DFT results

crystal & space group & case & experimental value & method & remark & result \\
\hline
ordered SnSe1.5Te0.5 & P3m1 & - & - & r²SCAN+rVV10 & - & density of states within about 0.4 eV of the Fermi level 0.425 states/eV per atom \\
Zr2InB & P6_3/mmc & +3% [11-20]/[1-100] shear strain & - & MACE-MPA-0 (machine-learned potential) & - & energy relative to the unstrained cell 1.869 meV/atom; shear stress 1.041 GPa \\
TiReS4 & - & sheet, +1.5% biaxial strain in its plane & - & DFT (PBE) & - & work function 5.87 eV \\
zinc-blende GaN & F-43m & - & band gap 3.27 eV (zincblende, direct) & hybrid DFT (HSE06) & - & calculated smallest direct gap 2.775 eV \\
ordered CuTa0.5Nb0.5O3 & R3 & external pressure of 6 GPa & - & GLLB-SC & doubtful & hole mass (harmonic mean over directions) 2.733 m_e \\
NbW2VSi5 & Cm & - & - & DFT (r2SCAN) & - & mean distance from the V site to its 10 nearest neighbours 2.675 Å \\
WSTe & R3m & - & - & DFT-LDA & - & volume 20.4 Å³/atom \\
MgGaAlO4 & Imma & -2% biaxial strain in the (001) plane & - & DFT (PBE) & - & longest distance from Al to its first shell of neighbours 1.954 Å; strain normal to the (001) plane 2.271 % \\
Ag3AsSe3 & R3c & +1% biaxial strain in the (0001) plane & - & DFT (PBEsol) & - & strain normal to the (0001) plane -1.443 % \\
Mn3TeO6 & R-3 & +0.5% uniaxial strain along [11-20] & unstrained Mn3TeO6 (R-3): volume 12.11 Å³/atom (293 K, diffraction) & MACE-MPA-0 (machine-learned potential) & - & volume 12.8 Å³/atom \\
Cu4AuAgSn4 & Pm & in the Pd4AuAgSn4 lattice & - & DFT-LDA & - & density of states within about 0.2 eV of the Fermi level 0.359 states/eV per atom \\
Sn3GeSi2 & P3m1 & - & - & SevenNet-l3i5 (machine-learned potential) & - & formation energy 0.12 eV/atom \\
β-MgPd3 & Pm-3m & - & - & DFT (PBE) & - & calculated band gap 0.00 eV \\
MoS2 & - & nanosheet & - & DFT (PBE) & - & electron affinity 4.30 eV \\
B4N3As & P-6m2 & - & - & GFN1-xTB (tight binding) & doubtful: it relaxed to a cell whose proportions differ from the given one's by over 8% & volume 10.5 Å³/atom \\
MgCdS2 & R-3m & -2.4% uniaxial strain along [11-20] & - & PBE+D4 & - & hole mass (harmonic mean over directions) 0.697 m_e; energy relative to the unstrained cell 3.917 meV/atom; uniaxial stress, positive in tension -2.865 GPa \\